First-principles data

HISS run on WHf2Zr (P4/mmm), constrained to the ZrTi2W lattice finished: computed band gap = 0.00 eV
MS0 run on ZnAg2GeS2Te2 (Fmm2) (remark: doubtful: it includes the strain energy of another functional's geometry) finished: ΔEf = -0.20 eV/atom
WC run on CaCsAs (P4/nmm) (remark: doubtful) finished: hole effective mass (harmonic mean over directions) = 1.053 m_0
rev-vdW-DF2 run on Zn2Ni6N (Fm-3m) finished: V/N = 10.7 A^3/atom
HSE12 run on In4HgSb4S (R3m), under uniaxial strain of +1% in the [1-100] direction finished: V/N = 33.3 A^3/atom
MS2 run on Ga2TiMg (P4/mmm) finished: density of states within about 0.2 eV of the Fermi energy = 0.365 states/eV per atom, Fermi-surface average of vF = 5.457 10⁵ m/s
GGA-PBEsol run on Cs3AsO4 (P63), on the lattice of Tl3AsO4 finished: mean NN distance = 2.081 angstrom, average Cs-site bond length (3 nearest neighbors) = 2.782 angstrom
DFT-LDA run on Pb4SSe2Te (Cmmm) finished: ΔEf = -0.49 eV/atom
HSE06+D3(BJ) run on 1T-HfSe2 (P-3m1), -2.4% uniaxial strain along [11-20], other dimensions held finished: computed smallest valence-to-conduction band gap at the same k-point = 1.757 eV, strain energy Es = 6.221 meV per atom, applied uniaxial stress (σ > 0 for tension) = -3.524 GPa; vs measured: unstrained HfSe2 (1T, P-3m1): smallest direct gap = 2.02 eV (reflectivity)
GGA-PBEsol run on PdBaAs (P-6m2), on the lattice of LiBaAs finished: computed band gap = 0.00 eV
r2SCAN meta-GGA run on BaLiOH (P4/nmm) finished: computed band gap = 2.76 eV
PET-OMAD-S+D3(BJ) (machine-learned potential) run on 21R-SiC (R3m), +2.4% uniaxial strain along [1-100] finished: strain energy Es = 8.033 meV per atom, applied uniaxial stress (σ > 0 for tension) = 10.47 GPa
GGA-PBEsol run on Tl2AsBi (I-42d) finished: ΔEf = 0.20 eV/atom
PBE0+SOC run on AlGaB2Sb4 (Pmm2), under biaxial strain of +3% in the (001) plane, other dimensions fixed finished: computed band gap = 0.91 eV
N12 run on Ag2ZnSiO4 (I-42m) finished: ΔEf = -1.43 eV/atom
GGA-PBEsol run on CaO2 (Cmcm) (remark: without LO-TO splitting) finished: top zone-centre optical mode = 899 cm-1
HSE06 hybrid DFT run on Al2RhPt2Ru (P-4m2) finished: density of states within about 0.2 eV of the Fermi energy = 0.657 states/eV per atom
optB88-vdW run on InCo3Mg2 (Cmmm) finished: total magnetic moment per atom = 0.00 Bohr magnetons per atom
WC run on Ir4Fe (R-3m) finished: density of states within about 0.2 eV of the Fermi energy = 1.024 states/eV per atom, spin polarisation in the vicinity of the Fermi level = -5.12 %, max. atomic spin moment ms = 2.505 μ_B
WC run on Mo2N (R-3m), pressurized to 8 GPa (remark: without LO-TO splitting) finished: top zone-centre optical mode = 657 cm-1
optPBE-vdW run on ScSbTi4O11 (Cm) finished: V/N = 12.4 A^3/atom
PET-OMAD-S (machine-learned potential) run on ScY3Mg2 (P4/mmm), under uniaxial strain of +1.5% in the [100] direction finished: minimum optical phonon frequency ω_min at the Γ point (imaginary modes negative) = 80.59 cm-1
GGA-PBEsol run on PtScMg (Cmcm) (remark: without LO-TO splitting) finished: top zone-centre optical mode = 386 cm-1
DSH run on PbSr4TeSe4 (I4/m) finished: computed band gap = 2.49 eV
r²SCAN+rVV10 run on InCu3Sb2 (I4/mmm) finished: computed band gap = 0.00 eV
DFT-LDA run on Zn3Mg2O5 (I4/mmm) finished: computed band gap = 1.66 eV; vs measured: Zn0.6Mg0.4O (alloy, wurtzite, P63mc): optical gap = 4.35 eV (film, 298 K, direct-gap plot, excitonic edge, barrier layer, optical transmittance)
r2SCAN meta-GGA run on Cd2Hg3STe4 (Cm), -2.4% uniaxial strain along [010], other dimensions held (remark: without LO-TO splitting) finished: top zone-centre optical mode = 262 cm-1
GGA-PBEsol run on Zn3MgSe4 (R3m) finished: minimum optical phonon frequency ω_min at the Γ point (imaginary modes negative) = 37.67 cm-1
PET-MAD-S 1.6 (machine-learned potential) run on Ga2Fr2As2O (C2/m) finished: V/N = 28.1 A^3/atom
GGA-PBEsol run on wurtzite BeS (remark: without LO-TO splitting) finished: top zone-centre optical mode = 616 cm-1
HSE06+D3 run on CH3Cl (Cmc21), pressurized to 1.5 GPa finished: unit-cell parameter a = 6.087 angstrom, b-axis length = 4.862 angstrom, lattice parameter c = 7.250 angstrom, density = 1.563 g cm⁻³, mean NN distance = 1.222 angstrom, shortest Cl–neighbor distance in the first coordination shell = 1.770 angstrom
PET-OMat-S (machine-learned potential) run on Ge5Si (P3m1) finished: V/N = 23.2 A^3/atom